DFT results

When AlFe2Mo (space group Fm-3m, #225) is calculated with GGA-PBEsol (remark: not the ground state), the net magnetic moment μ is 0.20 Bohr magnetons per atom.
We ran GGA-PBEsol on TiHf3C4 (space group Pmmm, #47) (-2% isotropic strain within the (001) plane) and found that its cell volume per atom is 11.3 Å³ per atom.
When NiCo2Fe3 (space group P4/mmm, #123) (-1.2% isotropic strain within the (001) plane) is calculated with GGA-PBEsol, the cell volume per atom is 11.0 Å³ per atom.
When ZnHg2S2Se (space group P3m1, #156) is calculated with PET-OMat-S (machine-learned potential), the cell volume per atom is 25.8 Å³ per atom.
We ran PW91 on bismuth arsenide (space group R3m, #160) and found that its frequency of the lowest Γ-point optical mode (negative values denote imaginary frequencies) is 107.0 cm^-1.
We ran PET-OMat-S (machine-learned potential) on WTaAl10 (space group P312) (remark: without LO-TO splitting) and found that its highest optical phonon frequency at Γ is 374 cm^-1.
When Mo2SnTaSe8 (space group P-6m2, #187) is calculated with r²SCAN, the near-Fermi-level density of states (DOS, window half-width ≈ 0.4 eV) is 0.346 states/eV per atom.
When Hf2ZrTiO8 (space group C222) (+1.5% biaxial strain in the (001) plane) is calculated with PET-MAD-S 1.6+D3(BJ) (machine-learned potential), the strain energy is 3.298 meV per atom and the average in-plane stress (tensile positive) is 2.652 GPa.
When MgGeO3 (space group R32) (+1.6% biaxial strain in the (11-20) plane, other dimensions held) is calculated with MACE-MPA-0 (machine-learned potential), the strain energy is 6.044 meV per atom and the average in-plane stress (tensile positive) is 5.839 GPa.
When Nb2TaAsO10 (space group Pm, #6) (-1% uniaxial strain parallel to [010]) is calculated with r²SCAN, the calculated direct gap Eg,dir is 1.196 eV.
We ran GGA-PBE on ZrSnSe4 (space group I-4, #82) (+1% isotropic strain within the (001) plane) and found that its conduction-band effective mass is 0.71 m_0.
When InAlSb2 (space group Pmn21) (-1.5% biaxial strain in the (100) plane) is calculated with SevenNet-l3i5 (machine-learned potential), the cell volume per atom is 32.6 Å³ per atom.
We ran LAK on Pb2BiTaO6 (space group P4/mmm) (remark: doubtful: it includes the strain energy of another functional's geometry) and found that its formation enthalpy is -1.75 eV/atom.
We ran GGA-PBE on VHfSi4 (space group Amm2, #38) (+2.25% [100]/[010] shear strain) and found that its mean nearest-neighbour distance is 2.507 angstrom, its shortest Si–neighbor distance in the first coordination shell is 2.405 angstrom and its longest Si–X distance (X = first-shell neighbor) is 2.986 angstrom.
We ran WC on GaInSc2O6 (space group P-3m1, #164) (remark: doubtful: it includes the strain energy of another functional's geometry) and found that its formation enthalpy is -2.51 eV/atom.
We ran PBE+U on LuMn2O4 (space group I41/a) and found that its highest spin magnetic moment among all atomic sites is 3.500 Bohr magnetons.
We ran GGA-PBE on FeRhAl2 (space group Fm-3m) (on the lattice of LiRhAl2) (remark: doubtful) and found that its net magnetic moment μ is 0.07 Bohr magnetons per atom.
We ran LDA on LiNa3I4 (space group P-43m, #215) and found that its cell volume per atom is 38.0 Å³ per atom.
We ran GGA-PBE on Al6SbAs5 (space group P3m1, #156) and found that its hole effective mass mh* harmonically averaged over directions is 0.286 m_0.
When Ti3HfSi2Ge2 (space group Pmm2, #25) is calculated with SCAN (remark: doubtful: it includes the strain energy of another functional's geometry), the formation enthalpy is -0.50 eV/atom.
When TaLaCd2N4 (space group I-4m2, #119) is calculated with GGA-PBEsol, the cell volume per atom is 14.0 Å³ per atom.
We ran GGA-PBE on elemental tin (space group Pmmn, #59) and found that its near-Fermi-level density of states (DOS, window half-width ≈ 0.4 eV) is 0.549 states/eV per atom.
When ZnPbSSe (space group P3m1, #156) is calculated with LDA, the hole effective mass mh* harmonically averaged over directions is 0.514 m_0.
When MoNbSe2Te2 (space group P-6m2, #187) is calculated with PBE+D3(BJ), the near-Fermi-level density of states (DOS, window half-width ≈ 0.2 eV) is 0.814 states/eV per atom.
When CrNbO4 (space group Cmmm) (on the lattice of TiNbO4) is calculated with GGA-PBE, the mean nearest-neighbour distance is 1.999 angstrom and the Cr-site bond length averaged over the 6 nearest neighbours is 2.016 angstrom.
We ran GGA-PBEsol on AlScGa2O6 (space group P4/mmm, #123) and found that its formation enthalpy is -1.57 eV/atom.
When zirconium orthosilicate (space group P4/nbm, #125) is calculated with GGA-PBEsol (remark: doubtful), the conduction-band effective mass is 1.93 m_0.
When a sheet of HfZrS4 (+1.5% biaxial strain in its plane) is calculated with WC, the calculated direct gap Eg,dir is 1.328 eV.
We ran r²SCAN on W2Ta2ZrC5 (space group Imm2, #44) and found that its formation enthalpy is -0.42 eV/atom.
When PtSi (Pnma) is measured, the formation enthalpy is -120 kJ/mol (298.15 K). When orthorhombic platinum monosilicide is calculated with r²SCAN, the formation enthalpy is -0.69 eV/atom.
We ran GGA-PBE on CuAgO (space group Cmme, #67) (+2.4% uniaxial strain parallel to [001]) (remark: without LO-TO splitting) and found that its highest optical phonon frequency at Γ is 650 cm^-1.
When CrAg5O4 (space group Pmn21, #31) is calculated with PBE+U, the formation enthalpy is -0.66 eV/atom.